Calculated properties

According to GW (G0W0@PBEsol), MnAl3 (Pm-3m) (at 12 GPa) has an electronic density of states near the Fermi level (within about 0.2 eV) of 0.565 states/eV per atom and a near-EF spin polarization of -36.65 %. At the DFT-PBEsol level, Ra4SbP3H4 (R3m) shows an E_form of -0.6 eV/atom. At the r2SCAN+D3(BJ)-ATM level, Al4CO4 (Cmc2_1) (+0.5% (001) biaxial strain) shows a computed E_gap of 4.4 eV. At the DFT-PBEsol level, Ge2BiSbS5 (Cm) (in the unit cell of Ge2BiSbSe5) shows a lowest zone-center optical phonon frequency (negative if imaginary) of -97.98 cm^-1. At the LDA+U level, ThCr2Si2-type GdIr2Si2 (-1% (001) biaxial strain) shows a net magnetic moment μ of 0.0 μ_B/atom. At the hybrid DFT (HSE06) level, ScZrRuZn (F-43m) shows a computed E_gap of 0.0 eV. According to DFT (r2SCAN), ordered Mg0.5Zn0.5O (I4_1/amd) (-0.75% (001) biaxial strain) has a lattice parameter along the a axis of 4.196 Å, a cell parameter along the c axis of 8.580 Å, a theoretical density of 5.350 g/cm^3, an avg. NN distance rNN of 2.099 Å, a distance from oxygen to the closest atom in its first coordination shell of 2.099 Å and a d_max from O to its first coordination shell of 2.190 Å. According to DFT (r2SCAN), ScIrCoGa (F-43m) has an intrinsic resistivity at 300 K of 10 μΩ·cm. At the OFR2 level, ZrV2Ru3 (P4/mmm) shows an electronic density of states near the Fermi level (within about 0.2 eV) of 0.857 states/eV per atom. According to hybrid DFT (HSE06), Ag2TlPO4 (I-42m) has a computed E_gap of 3.2 eV. At the SG4 level, B8 BaO (+1.2% strain applied along the [1-100] axis) (remark: without LO-TO splitting) shows a highest optical phonon frequency at Γ of 424 cm^-1. Measurements on unstrained BaO (Fm-3m) find a highest zone-centre phonon of 146 cm⁻¹ (infrared TO mode). According to DFT (r2SCAN), CaAuZn2Si (I4mm) (-3.6% strain applied along the [100] axis) has an electronic density of states near the Fermi level (within about 0.2 eV) of 0.315 states/eV per atom, an E_strained − E_unstrained of 8.928 meV atom⁻¹ and a uniaxial stress (tension positive) of -3.729 GPa. According to r2SCAN+rVV10, Ga3AlSb3N (Pmm2) has a computed E_gap of 0.0 eV. At the DD-r2SCANH level, Ba2CaWO6 (C2/m) (-1% strain applied along the [001] axis) shows a computed minimum vertical band gap of 5.296 eV. In experiments on unstrained Ba2CaWO6 (I4/m), the optical gap is 3.6 eV (at room temperature, from the onset of optical absorption). At the hybrid DFT (HSE06) level, SrMgPd2 (R-3m) shows a bulk modulus K of 45 GPa. According to DFT (LDA), Ca6ZrS8 (Fm-3m) has an E_form of -2.2 eV/atom. At the hybrid DFT (HSE06) level, Mo5IrAl2 (P-4m2) shows a computed E_gap of 0.0 eV. At the DFT (r2SCAN) level, Ca4H6BrCl (C2/m) (+1.5% (010) biaxial strain) shows a lattice parameter along the a axis of 15.23 Å, a unit-cell parameter b of 3.829 Å, a cell parameter along the c axis of 6.808 Å, a theoretical density of 2.633 g/cm^3, an avg. NN distance rNN of 2.410 Å and a distance from calcium to the closest atom in its first coordination shell of 2.231 Å. At the DFT (r2SCAN) level, BiGaO3 (R3c) (in the unit cell of BiAlO3) shows a computed minimum vertical band gap of 3.668 eV. At the hybrid DFT (HSE06) level, BaLaCuO4 (I4mm) (remark: doubtful: it relaxed to a cell whose proportions differ from the given one's by over 8%) shows a bulk modulus K of 111 GPa. According to DFT-PBEsol, Ag3PdNi (P2/m) (remark: doubtful) has a net magnetic moment μ of 0.0 μ_B/atom. According to PET-OMAD-S (machine-learned potential), BeZnSi2As4 (I-42m) (remark: without LO-TO splitting) has a highest optical phonon frequency at Γ of 536 cm^-1. At the MACE-MPA-0 (machine-learned potential) level, LaZnGe2Si (I4mm) shows an elastic constant C44 of 20.68 GPa, a Poisson's ratio (Voigt–Reuss–Hill average) of 0.410, a speed of sound (longitudinal, polycrystalline) of 3.752 km/s, a shear sound speed (polycrystalline) of 1.468 km/s and an elastic-constant Debye temperature TD of 180.2 K. According to hybrid DFT (HSE06), Ba2SrCdS4 (Cmmm) has a computed minimum vertical band gap of 2.268 eV.